Within optB88-vdW, γ-CuTi-type AgZr is found to have an enthalpy of formation of -0.15 eV per atom. Lu (P63/mmc) was studied in BLYP, where its cell parameter a equals 3.539 Å and its lattice constant c equals 5.490 Å. When it is measured, a = 3.51, c = 5.56 Å (hexagonal). Within B3LYP, bytízite (Cu3SbSe3) is found to have a theoretical electronic band gap of 2.04 eV. In the lab, it shows a band gap of 0.95 eV (powder, 295 K, optical absorption edge). monoclinic hexaindium heptasulfide (P21/m) was studied in vdW-DF2, where its atomic volume equals 26.4 A^3/atom. Measurements on it find a volume of 22.86 Å³/atom (diffraction).